* Zn3Pb2S5 [R3m], at 1.5 GPa: HSE06 computed direct gap Eg,dir 1.756 eV
* PbLa2SrO6 [R-3]: SevenNet-l3i5 (machine-learned potential) c44 27.80 GPa, VRH Poisson's ratio 0.276, longitudinal wave velocity of the polycrystalline aggregate 4.338 km s⁻¹, polycrystalline transverse sound velocity 2.412 km s⁻¹, Debye temperature from elastic constants 309.9 K
* AgW3O8 [C2/m], using the Cr3AgO8 cell parameters: r2SCAN N(E) within ~0.4 eV of EF 0.314 states/eV per atom
* VHf2SSe5 [Cm]: r2SCAN net magnetization 0.13 μB/atom
* GaIn4Ti5 [P4/mmm], uniaxial ε_[110] = +3%, ε⊥ = 0: r2SCAN-L N(E) within ~0.2 eV of EF 0.821 states/eV per atom
* CrV6Ge [Pm-3], at 9 GPa: r2SCAN-L N(E) within ~0.2 eV of EF 0.795 states/eV per atom
* GaSbAl4N2P4 [Cm]: HSE06 average of the 4 shortest interatomic distances from the Sb site 2.527 angstrom
* C12H16Cl4N2O6Pt [P-1], at 4 GPa: HSE06+D3(BJ) average volume per atom 9.4 Å^3/atom; vs measured: C12H16Cl4N2O6Pt (P-1) at ambient pressure: volume = 11.36 Å³/atom (173 K, diffraction)
* SiGe2C [P3m1]: rev-vdW-DF2 average volume per atom 18.1 Å^3/atom
* AlIn2SbAs2 [Imm2]: HSE06 computed direct gap Eg,dir 0.602 eV
* NiCuYGe2 [I-4m2]: MACE-MPA-0 (machine-learned potential) GH 48.30 GPa, Young's modulus (Voigt–Reuss–Hill average) 126.1 GPa, c11 181.1 GPa, c12 55.97 GPa, c13 83.42 GPa, c33 161.9 GPa
* VCl3 [C2/m]: LDA N(E) within ~0.2 eV of EF 1.009 states/eV per atom, spin polarization P close to the Fermi level 100 %, max. atomic spin moment ms 1.681 μB
* fergusonite NbLuO4, ε_[010] = +2%, uniaxial: HSE12s+SOC computed E_gap 5.61 eV
* Y3Te2S2 [C2/m]: PET-MAD-S 1.6 (machine-learned potential) GH 21.27 GPa, Young's modulus (Voigt–Reuss–Hill average) 55.10 GPa, VRH Poisson's ratio 0.295, longitudinal wave velocity of the polycrystalline aggregate 3.986 km s⁻¹, polycrystalline transverse sound velocity 2.148 km s⁻¹, Debye temperature from elastic constants 229.3 K
* Al6CuRu2 [C2/c]: HSE06 average volume per atom 16.5 Å^3/atom
* Ar [Fm-3m], at 4 GPa: HSE06+D3 computed direct gap Eg,dir 10.86 eV, GH 7.02 GPa, Young's modulus (Voigt–Reuss–Hill average) 19.12 GPa, c11 27.54 GPa, c12 20.70 GPa, c44 11.33 GPa; vs measured: Ar (fcc, Fm-3m) at ambient pressure: band gap = 14.19 eV; Ar (solid, Fm-3m) at ambient pressure: shear modulus = 1 GPa (76.8 K, Hill average of single-crystal elastic constants), Young's modulus = 2.6 GPa (76.8 K, Hill average of single-crystal elastic constants)
* Cu2PtFe [I-4m2]: MACE-MPA-0 (machine-learned potential) average volume per atom 13.0 Å^3/atom
* Ga3B4As4Sb3 [R3m]: PBEsol average volume per atom 18.8 Å^3/atom
* GaS [R-3m], -2% (10-10) biaxial strain: rev-vdW-DF2 hole effective mass (harmonic mean over directions) 0.341 m_0, energy relative to the unstrained structure 4.920 meV per atom, mean in-plane stress (negative in compression) -1.715 GPa
* Ni4Cu5Ru3 [P3m1]: r2SCAN N(E) within ~0.4 eV of EF 0.830 states/eV per atom, spin polarization P close to the Fermi level -38.88 %, max. atomic spin moment ms 1.447 μB
* GaCu3Ti2 [Cmmm]: PBEsol+SOC net magnetization 0.29 μB/atom
* VHf2B6 [P6/mmm]: WC N(E) within ~0.2 eV of EF 0.344 states/eV per atom
* Sc2Sr2O5 [P4/mmm], -1.5% (100) biaxial strain: r2SCAN average volume per atom 14.2 Å^3/atom
* Ba4Hf3TiO11 [P4mm]: PBEsol average volume per atom 14.7 Å^3/atom